OFR2 predicts that YRuIr [Imma] (+3% biaxial strain in the (001) plane) has a density of electronic states g(E) within roughly 0.2 eV on either side of the Fermi level of 1.027 states/eV per atom.
DD-r2SCANH predicts that SiSSe [C2/m] has a calculated Eg^dir of 4.789 eV.
PBEsol gives HfNbSn [I4mm] an average volume per atom of 19.8 Å³ per atom.
MACE-MPA-0 (machine-learned potential) gives ordered MgS0.2Se0.8 [I4/mmm] a polycrystalline shear modulus in the Voigt-Reuss-Hill approximation of 42.85 GPa, a Young's modulus E in the Hill approximation of 104.7 GPa, a C11 of 121.0 GPa, a C12 of 31.57 GPa, a C13 of 35.78 GPa and a C33 of 117.3 GPa.
RPA@r2SCAN gives LiNi2Sb [Fm-3m] a ΔHf of -0.31 eV atom⁻¹.
PBEsol+SOC predicts that Sn4SiGe5 [R3m] (remark: doubtful: it includes the strain energy of another functional's geometry) has a ΔHf of 0.08 eV atom⁻¹.
r2SCAN+rVV10 gives Hf3SeS [Cmcm] a ΔHf of -1.20 eV atom⁻¹.
r²SCAN predicts that Ba2Cu2HfSeS4 [C2/m] has an average volume per atom of 23.0 Å³ per atom.
TM predicts that ordered Zr0.5Ti0.5Si2 [Amm2] has a ΔHf of -0.76 eV atom⁻¹.
rev-vdW-DF2 gives Ga2BNP2 [Cm] a reciprocal of the direction-averaged inverse hole effective mass of 0.282 m_0.
PET-MAD-S 1.6 (machine-learned potential) gives BaRhZn2 [R3m] a bulk modulus B0 of 54 GPa.
PBEsol predicts that TiAu4 [I4/m] (+2.4% biaxial strain in the (110) plane) (remark: without LO-TO splitting) has a maximum zone-center phonon frequency (no LO-TO splitting) of 206 cm^-1.
HSE06 gives LaNiAs [P6_3/mmc] an average volume per atom of 20.3 Å³ per atom.
r²SCAN predicts that TiGeO4 [P2_1/c] has a density ρ of 5.154 g/cc, an average distance from each atom to its closest neighbor of 1.898 Å, a lattice constant a of 5.381 Å, a b of 4.495 Å, a unit-cell edge length c of 5.355 Å and a β angle of the conventional unit cell of 113.4 degrees.
HISS gives In4AsN3 [Pm-3m] an average volume per atom of 14.9 Å³ per atom.
r²SCAN predicts that Mg2AlIn3O8 [R-3m] has a static dielectric constant of 9.2.
MACE-MPA-0 (machine-learned potential) predicts that HfCo2Ga [Fm-3m] (-3% uniaxial strain along [111]) has a lowest optical phonon frequency at Γ (imaginary shown as negative) of 187.8 cm^-1.
HSE06 gives PbSi4C [Imm2] an average volume per atom of 19.1 Å³ per atom.
HISS+SOC predicts that K2ThSnS4 [P2/m] has an average volume per atom of 28.0 Å³ per atom.
r²SCAN predicts that HfZrSnC [P-6m2] has a density ρ of 9.392 g/cc, an average distance from each atom to its closest neighbor of 2.487 Å, a lattice constant a of 3.356 Å, a unit-cell edge length c of 14.52 Å and a mean bond length between the Hf site and its 3 nearest neighbours of 2.271 Å.
r²SCAN predicts that Sr2CaWO6 [C2/m] has a calculated energy gap of 3.49 eV. Experiment gives Sr2CaWO6 (P21/c) a band gap of 3.6 eV (powder, diffuse reflectance).
LDA predicts that ordered InAs0.75Sb0.25 [P-4m2] (remark: doubtful: it includes the strain energy of another functional's geometry) has a ΔHf of -0.15 eV atom⁻¹.
HSE06 predicts that InGa3As4 [Cm] has an average volume per atom of 24.3 Å³ per atom.
r2SCAN+SOC gives In2Al5N4As3 [Cm] (remark: doubtful: it includes the strain energy of another functional's geometry) a ΔHf of -0.64 eV atom⁻¹.